DFT results

Task: estimate the PBE result for LiAg2Ge in Fm-3m.
Answer: density of states within about 0.2 eV of the Fermi level 0.252 states/eV per atom, mean Fermi velocity 9.969 10⁵ m/s, Drude plasma energy (mean over directions) 6.236 eV and resistivity times mean free path, ρλ (mean over directions) 12.54 10⁻¹⁶ Ω m²

Task: estimate the PBEsol result for SrZnSn2O6 in R3, rhombohedral (remark: doubtful).
Answer: hole mass (harmonic mean over directions) 2.002 m_e

Q: What does r2SCAN give for yttrium palladium bismuthide in F-43m, cubic (on the lattice of YNiBi)?
A: The shear modulus (Hill average) is 55.76 GPa, the Young's modulus (Hill average) is 147.6 GPa, the elastic constant C11 is 213.1 GPa, the elastic constant C12 is 102.2 GPa and the elastic constant C44 is 55.96 GPa.

Q: What does GW (G0W0 from PBE) give for hexagonal zinc telluride in P63mc, hexagonal?
A: The calculated band gap is 2.27 eV.
In the lab, ZnTe (P63mc) shows a band gap of 2.3 eV (nanostructure, micro-photoluminescence of single nanowires at room temperature).

Task: estimate the SevenNet-0 (machine-learned potential) result for LaYAl2O6 in R32, rhombohedral (at 8 GPa).
Answer: volume 10.4 Å³/atom

Task: estimate the PBE result for TiSi3O8 in R-3m, rhombohedral (R3m order with 12% unlike pairs).
Answer: volume 19.2 Å³/atom

Task: estimate the HSE06@PBE result for a free-standing 2D crystal of MoSSe.
Answer: calculated band gap 2.27 eV

Q: What does GFN1-xTB (tight binding) give for fluorite-type nickel disilicide (-0.75% biaxial strain in the (001) plane)?
A: The energy relative to the unstrained cell is 0.188 meV/atom and the mean in-plane stress, positive in tension is -0.112 GPa.

Q: What does MACE-MPA-0 (machine-learned potential) give for NbRu2IrO8 in Imm2, orthorhombic?
A: The bulk modulus is 237 GPa.

Task: estimate the LDA result for a free-standing 2D crystal of SnPtSe4 (+2% biaxial strain in its plane).
Answer: energy relative to the unstrained cell 8.672 meV/atom and mean in-plane stress, positive in tension 1.642 N/m

Task: estimate the PBEsol result for Pb2CGe in P-4m2, tetragonal.
Answer: formation energy 1.03 eV/atom

Task: estimate the r2SCAN result for strontium aluminum tantalate in P4/mmm, tetragonal (at 6 GPa).
Answer: change in volume -2.975 %